First-principles data

[RPBE+D3] SnO2 in P3221: electron effective mass = 0.34 electron masses; vs measured: SnO2 (P42/mnm): electron mass 0.3 m_e (density-of-states)
[RPBE] ordered AlP₀.₂As₀.₈ in R3m, biaxial ε_∥ = +1%, (0001) plane: calculated smallest direct gap = 1.950 eV
[DFT (PBEsol)] ordered Ge₀.₅Si₂.₅N₄ in R3̄m, biaxial ε_∥ = -0.75%, (0001) plane: strain normal to the (0001) plane = 0.197 %
[DFT (PBEsol)] TiMoAl₆ in P4/mmm: lowest optical phonon at the zone centre (negative if imaginary) = 149.9 cm⁻¹
[PET-OMat-S (machine-learned potential)] ordered TiTa₀.₅Nb₀.₅O₄ in Pm, biaxial ε_∥ = +0.8%, (100) plane: volume = 11.6 Å³ per atom
[DFT-LDA] MgHgZn4S6 in R3m: volume = 20.1 Å³ per atom
[DFT (PBEsol)] BaCaTiSnO₆ in I4̄: electron effective mass = 0.75 electron masses
[HSE06@PBE] potassium aurate (KAuO₂) in Cmcm, +2% uniaxial strain parallel to [001]: calculated band gap = 3.04 eV
[DFT (PBEsol)] LaSi₂NbO₈ in I4̄m2 (remark: doubtful): hole mass (harmonic mean over directions) = 1.351 m_e
[WC] TaNbCN in P3m1, pressurized to 7.5 GPa: density of states within about 0.2 eV of the Fermi level = 0.384 states/eV per atom, mean Fermi velocity = 4.724 10⁵ m/s
[DFT (PBEsol)] neodymium cuprate (Nd₂CuO₄) in I4/mmm: density = 7.746 g/cm³, mean distance to the nearest neighbour = 2.148 Å, lattice constant a = 3.894 Å, lattice constant c = 11.76 Å, mean distance from the Nd site to its 8 nearest neighbours = 2.448 Å; vs measured: density 7.3 g/cm³ (tetragonal), a = 3.941, c = 12.163 Å (Nd2CuO4 type (T'))
[DFT (PBE)] CsKHfF₆ in P3m1, biaxial ε_∥ = +2.4%, (0001) plane: volume = 19.4 Å³ per atom
[Vashishta (force field)] orthorhombic tridymite (silica) in C222₁, biaxial ε_∥ = +1%, (001) plane: energy relative to the unstrained cell = 0.589 meV/atom, mean in-plane stress, positive in tension = 0.649 GPa
[GW (G₀W₀@PBE)] marcasite-type osmium diphosphide, +1.6% [010] uniaxial strain, lateral dimensions fixed: calculated band gap = 0.98 eV; vs measured: OsP2 (Pnnm): optical gap 1.2 eV (at 300 K, by optical reflectance, on a polycrystal)
[rSCAN] Ni₃Ga in Pm3̄m: magnetic moment = 0.24 μB per atom; vs measured: Ni3Ga (Pm-3m): saturation moment per atom 0.029 μB (doped with 0.1 at.% Fe; printed per Fe atom, magnetization)
[PBE+D3(BJ)] WSeTe in P6₃mc: lattice constant a = 3.388 Å, lattice constant c = 13.23 Å, density = 9.858 g/cm³, mean distance to the nearest neighbour = 2.604 Å
[DFT-LDA] dicobalt arsenide (Co₂As) in P4/nmm (remark: doubtful: it includes the strain energy of another functional's geometry): formation energy = -0.22 eV per atom; vs measured: Co2As (phase not stated): formation enthalpy -39.7 kJ/mol (298.15 K)
[DFT (PBE)] barium iron niobate (Ba₂FeNbO₆) in P4/mmm, biaxial ε_∥ = -1.5%, (001) plane: magnetic moment = 0.41 μB per atom
[DFT (PBEsol)] VAsBr in Cmmm, pressurized to 4 GPa: longest distance from Br to its first shell of neighbours = 2.533 Å, change in volume = -5.119 %
[MACE-MPA-0 (machine-learned potential)] CaTi4S8 in R-3m: formation energy = -1.49 eV per atom
[PET-OMat-S (machine-learned potential)] IrNi3Si4 in Pm: shear modulus (Hill average) = 74.07 GPa, Young's modulus (Hill average) = 194.8 GPa
[DFT (PBEsol)] ordered MgS₀.₅Se₀.₅ in P3m1: calculated smallest direct gap = 2.739 eV
[DFT (PBEsol)] BiSbSe3, sheet, +4.8% biaxial strain in its plane: ionization energy = 5.89 eV
[DFT (PBEsol)] HfSnO₄ in Cmmm: density = 8.085 g/cm³, mean distance to the nearest neighbour = 2.075 Å, lattice constant a = 6.780 Å, lattice constant b = 6.835 Å, lattice constant c = 3.202 Å, shortest distance from Sn to another atom = 2.071 Å
[PBEsol+D3(BJ)] GaAl2N3 in Cmc21, -2.4% biaxial strain in the (001) plane: calculated band gap = 3.58 eV; vs measured: GaAl2N3 (alloy, P63mc): band gap 4.87 eV (film, optical transmittance and reflectance)
[HSE06@PBE] HfSn₃S₂Se₆ in P3m1, biaxial ε_∥ = -0.8%, (0001) plane: calculated smallest direct gap = 1.540 eV
[DFT (PBE)] Pb2ZrTiO6 in Fm-3m: calculated band gap = 2.34 eV
[DFT (PBEsol)] Li₂CuGaAs₂ in R3m, pressurized to 10 GPa: lattice constant a = 3.967 Å, density = 5.585 g/cm³, mean distance to the nearest neighbour = 2.357 Å, mean distance from the Ga site to its 4 nearest neighbours = 2.459 Å
[DFT (PBE)] Nb₂CrSe₄ in C2/m (remark: doubtful): calculated band gap = 0.00 eV
[PET-OMAD-S (machine-learned potential)] InSbSe₃ in Cm, pressurized to 0.5 GPa: volume = 31.8 Å³ per atom
[DFT (PBE)] DyNiSn4 in Cmmm: lattice constant a = 4.409 Å, lattice constant b = 28.64 Å, lattice constant c = 4.484 Å
[HSE06@PBE] lonsdaleite (carbon), +2% biaxial strain in (0001), no Poisson relaxation: calculated smallest direct gap = 5.956 eV; vs measured: unstrained C (diamond, Fd-3m): smallest direct gap 7.3 eV